Calculated properties

PBE predicts that orthorhombic tridymite (silicon(IV) oxide) (C2221) has a mean atomic volume of 15.5 Å³ per atom. In the lab, it shows a volume of 15.08 Å³/atom (diffraction).
SevenNet-0 (machine-learned potential) predicts that ScAlPAs (Pmm2) has a mean atomic volume of 24.7 Å³ per atom.
PBEsol gives Sc2InGaO6 (R3) (under biaxial strain of -2.4% in the (0001) plane) (remark: doubtful) a strain energy E_s of 15.29 meV atom⁻¹.
optB88-vdW predicts that 2H-WSSe (+2% biaxial strain parallel to (0001), zero out-of-plane strain) has an electron band mass of 0.50 m_e.
PBE predicts that Co2PtNi (Pmmm) has a D_calc of 12.58 g/cc, a mean nearest-neighbour distance of 2.466 Å, a lattice parameter a of 2.613 Å, a b lattice parameter of 3.643 Å, a length of lattice vector c of 5.153 Å and an average Pt-site bond length (12 nearest neighbors) of 2.623 Å.
revPBE predicts that AuZn2 (I4/mmm) (+1.5% uniaxial strain along [110]) has a near-Fermi-level density of states (DOS, window half-width ≈ 0.2 eV) of 0.264 states/eV per atom and an average v_F of 11.96 10⁵ m/s.
r2SCAN predicts that SmO (Fm-3m) (at 12 GPa) has a near-Fermi-level density of states (DOS, window half-width ≈ 0.2 eV) of 1.119 states/eV per atom, an average v_F of 1.426 10⁵ m/s, a spin polarisation in the vicinity of the Fermi level of 85.52 % and a maximum local spin moment of 5.389 μB.
PW91 predicts that YInN2 (P4/mmm) ([110] axis strained uniaxially by -2%) (remark: doubtful) has a near-Fermi-level density of states (DOS, window half-width ≈ 0.2 eV) of 0.028 states/eV per atom.
HSE06 gives potassium tetrasilicate (P-1) a calculated electronic band gap of 6.21 eV.
PBE gives ScTaGa2 (Pmm2) a near-Fermi-level density of states (DOS, window half-width ≈ 0.2 eV) of 0.698 states/eV per atom and an average v_F of 3.097 10⁵ m/s.
PBE+D3(BJ) predicts that W3MoS8 (Pmm2) (under biaxial strain of -1% in the (010) plane) has a longest W bond length in the first coordination shell of 2.401 Å and an ε_⊥ (normal to the (010) plane) of 0.343 %.
PBEsol predicts that Li2MgZrO4 (I-4m2) (+1.6% uniaxial strain along [001]) has a strain energy E_s of 0.679 meV atom⁻¹ and a uniaxial stress (tension positive) of 1.351 GPa.
PW91 predicts that TaMoN2 (P-6) has a calculated electronic band gap of 0.00 eV.
MACE-MPA-0 (machine-learned potential) predicts that BST 50/50 (Fm-3m) (under biaxial strain of +0.75% in the (001) plane) has a strain energy E_s of 1.422 meV atom⁻¹ and an average in-plane stress (tensile positive) of 2.360 GPa.
PW91 gives Cd5MgS5Se (P3m1) (at 0.5 GPa) a calculated electronic band gap of 0.93 eV.
PBEsol gives TiMoVN3 (Imm2) (at a pressure of 6 GPa) a near-Fermi-level density of states (DOS, window half-width ≈ 0.2 eV) of 0.620 states/eV per atom.
HSEsol gives InAl3Sb4 (R3m) a calculated electronic band gap of 1.41 eV.
PBE predicts that NiAs-type niobium(II) sulfide has a near-Fermi-level density of states (DOS, window half-width ≈ 0.2 eV) of 1.322 states/eV per atom and an average v_F of 2.860 10⁵ m/s.
GFN1-xTB (tight binding) predicts that rock-salt lead monoselenide (at a pressure of 1 GPa) has a mean atomic volume of 25.7 Å³ per atom. Experiment gives PbSe (Fm-3m) at ambient pressure a volume of 28.71 Å³/atom (diffraction).
PBEsol gives HfGeSi2O8 (I-4m2) (under biaxial strain of +2% in the (110) plane) a lattice parameter a of 6.353 Å, a length of lattice vector c of 6.114 Å, a D_calc of 5.863 g/cc, a mean nearest-neighbour distance of 1.707 Å, a shortest O–X distance (X in the first shell) of 1.628 Å and a longest O bond length in the first coordination shell of 1.663 Å.
PBE+D3 gives a 2D sheet of Al2BN3 an E_vac − E_CBM of 1.61 eV.
MACE-MPA-0 (machine-learned potential) gives tetragonal WSi2 (I4/mmm) (+2% biaxial strain in the (001) plane, other dimensions held) a strain energy E_s of 24.07 meV atom⁻¹ and an average in-plane stress (tensile positive) of 13.62 GPa.
MACE-MPA-0 (machine-learned potential) predicts that Sc2In2AlN5 (R3m) has a Voigt–Reuss–Hill shear modulus of 103.8 GPa, a polycrystalline Young's modulus (Hill) of 263.3 GPa, an elastic modulus C11 of 368.4 GPa, an elastic modulus C12 of 138.7 GPa, an elastic modulus C13 of 92.35 GPa and an elastic modulus C33 of 330.0 GPa.
WC gives 1T-WTe2 (P-3m1) (remark: doubtful: it includes the strain energy of another functional's geometry) a ΔE_f of 0.13 eV per atom. As measured, WTe2 (Pmn21) has a formation enthalpy of -38 kJ/mol (single crystal, 298.15 K, fluorine combustion calorimetry).